Computed values

Nb2GaC MAX phase by vdW-DF2 => average volume per atom 15.5 Å3/atom
LaFBr2 [P63/mmc, #194] by PET-MAD-S 1.6+D3(BJ) (machine-learned potential) => average volume per atom 26.6 Å3/atom
WAg [P4/nmm] by PET-OMAD-S (machine-learned potential) => average volume per atom 16.4 Å3/atom
ZrPd2In [P63/mmc, #194] by DFT (r2SCAN) => average volume per atom 18.6 Å3/atom
NaBaTi2O6 [P4/mmm] by DFT (LDA) => average volume per atom 11.8 Å3/atom
super-Cmcm InSb, uniaxially strained by +2.4% along [001] by DFT (PBEsol) => average volume per atom 27.4 Å3/atom [expt.: unstrained InSb (F-43m): volume = 33.85 Å³/atom (diffraction)]
Fe2CoGe [C2/m, #12] by PET-OMat-S (machine-learned potential) => average volume per atom 11.8 Å3/atom
Ti4CdAg [P4/mmm, #123] by BEEF-vdW => average volume per atom 18.1 Å3/atom
ordered PdTe0.75Se1.25 [P3m1, #156] by PET-OMAD-S (machine-learned potential) => average volume per atom 20.8 Å3/atom
Mg5Zn [P-62m] by DFT (LDA) => average volume per atom 19.8 Å3/atom
ordered FeCo2Al0.5Ga0.5C [I4/mmm, #139] by r2SCAN+rVV10 => average volume per atom 10.5 Å3/atom
spinel ZnSc2O4 by BLYP => average volume per atom 12.6 Å3/atom
YZr2Rh3 [P4/mmm] by SCAN => average volume per atom 18.4 Å3/atom
ordered CdSnP0.5As1.5 [C2, #5] by SOGGA => average volume per atom 26.9 Å3/atom
SrThCl6 [R-3, #148] by r2SCAN0 => average volume per atom 32.6 Å3/atom
LiScO2 [I41/amd] by SCAN+rVV10 => average volume per atom 10.0 Å3/atom
Pb3CdSe2Te2 [R3m] by GFN1-xTB (tight binding) => average volume per atom 27.6 Å3/atom
MgLaGe2 [P4/mmm, #123] by hybrid DFT (HSE06) => average volume per atom 22.8 Å3/atom
Ba2VO4 [I4/mmm, #139] by rMS-RPBEl => average volume per atom 15.6 Å3/atom
CsBa2TaO5 [Immm, #71] by MACE-MPA-0 (machine-learned potential) => average volume per atom 19.1 Å3/atom
MoCuAl2 [P4/mmm, #123] by EAM (force field) (remark: doubtful: it relaxed to a cell whose proportions differ from the given one's by over 8%) => average volume per atom 15.7 Å3/atom
CsPbCO3F [P-6m2] by PBEsol0 => average volume per atom 17.5 Å3/atom [expt.: volume = 18.35 Å³/atom (293 K, diffraction)]
CaRh2GaSi [I4mm, #107], under an applied pressure of 5 GPa by hybrid DFT (HSE06) => average volume per atom 16.7 Å3/atom
CsLaS2 [R3m, #160] by DFT (r2SCAN) => average volume per atom 32.9 Å3/atom